Computed values

GLLB-SC predicts that rhombohedral SrGeO3 in R32 (at 20 GPa) has an electron effective mass m* of 0.45 m_0. PBEsol gives delta-MoN in P6_3mc (under uniaxial strain of -4.5% in the [0001] direction, other dimensions fixed) an average nearest-neighbor distance ⟨d_NN⟩ of 2.098 Å, a minimum distance from N to its nearest neighbors of 2.088 Å and a longest N bond length in the first coordination shell of 2.147 Å. PBEsol predicts that monoclinic Ni3PtGeSi3 in Pm has an atomic volume of 13.0 Å^3/atom. r2SCAN gives an atomically thin sheet of HfTe2 (remark: doubtful: so small a gap may close between the k-points) a calculated E_gap of 0.07 eV. r2SCAN predicts that NbTa3Si4 in Pmmm (at 5 GPa) (remark: doubtful) has a lattice parameter c of 9.320 Å and a longest Ta bond length in the first coordination shell of 3.148 Å. PET-OMat-S (machine-learned potential) predicts that orthorhombic GeSi7 in Pmm2 (remark: without LO-TO splitting) has an ω_max(Γ) of 498 1/cm. PBE gives YAl4BN6 in P3m1 (at 12 GPa) a volumetric change of -5.954 %. PBE gives SbP4TaO10 in Pc (-1% biaxial strain in the (010) plane) an atomic volume of 15.3 Å^3/atom. PET-OMat-S (machine-learned potential) gives orthorhombic IrRhO4 in Cmmm (+3.38% [100]/[001] shear strain) an energy relative to the unstrained structure of 4.354 meV per atom and a shear stress of 3.832 GPa. LDA predicts that orthorhombic MgNa2SiO4 in C222_1 (remark: doubtful: it includes the strain energy of another functional's geometry) has a formation energy from the elements of -2.81 eV atom⁻¹. PBEsol gives rhombohedral Li2GeMoSe6 in R-3 a formation energy from the elements of -0.39 eV atom⁻¹. SevenNet-0 (machine-learned potential) predicts that rhombohedral Zn2MgO3 in R3 (at 5 GPa) has an atomic volume of 11.9 Å^3/atom. CHGNet 0.3.0 (machine-learned potential) gives orthorhombic CoLaO2Te in Pmm2 (remark: doubtful: it relaxed to a cell whose proportions differ from the given one's by over 8%; without LO-TO splitting) an ω_max(Γ) of 375 1/cm. PBEsol predicts that rhombohedral ZnBe3S3Se in R3m has a min. optical phonon freq. at Γ (imag. as negative) of 67.11 1/cm, a mean clamped-ion dielectric constant of 5.841, an orientationally averaged refractive index in the long-wavelength limit of 2.417 and an extraordinary minus ordinary refractive index of 0.022. PBEsol predicts that WSO6 in P4mm (remark: doubtful) has a hole effective mass (harmonic mean over directions) of 1.466 m_0. WC gives orthorhombic TiZrSi2 in Pmmm a DOS near E_F (about ±0.2 eV) of 0.517 states/eV per atom and a Fermi-surface average of v_F of 4.538 10⁵ m/s. mBJ predicts that monoclinic HfO2 in P2_1/c has a calculated minimum direct band gap of 5.672 eV. In the lab, it shows a smallest direct gap of 5.61 eV (monoclinic, powder, 300 K, diffuse reflectance). revTPSS predicts that triclinic W2Ta2Se7Te in P1 (under uniaxial strain of +2.4% in the [001] direction, other dimensions fixed) (remark: doubtful) has a DOS near E_F (about ±0.4 eV) of 0.476 states/eV per atom. PBEsol predicts that orthorhombic TiO2 in Pnma (+1.5% [100]/[001] shear strain) has an energy relative to the unstrained structure of 0.255 meV per atom and a shear stress of 0.358 GPa. SevenNet-0 (machine-learned potential) gives Zr3TiSe8 in Pmm2 (remark: doubtful: it relaxed to a cell whose proportions differ from the given one's by over 8%) a formation energy from the elements of -1.20 eV atom⁻¹. MACE-MPA-0 (machine-learned potential) predicts that IrPdNi6Si8 in Pm has a formation energy from the elements of -0.53 eV atom⁻¹. rev-vdW-DF2 predicts that monoclinic Pb5Ge3O8 in Cm (-1% (010) biaxial strain) has a longest Ge bond length in the first coordination shell of 1.967 Å and an out-of-plane strain ε_⊥ for the (010) orientation of 0.391 %. MACE-MPA-0 (machine-learned potential) gives trigonal WZrK2Cl6 in P-3m1 (remark: doubtful: it relaxed to a cell whose proportions differ from the given one's by over 8%) an atomic volume of 25.2 Å^3/atom. r2SCAN predicts that L12 FePd3 has a magnetization M of 1.10 μB per atom. Experimentally, FePd3 (Pm-3m) has a saturation moment per atom of 1.06 μB (Cu3Au type, 300 K).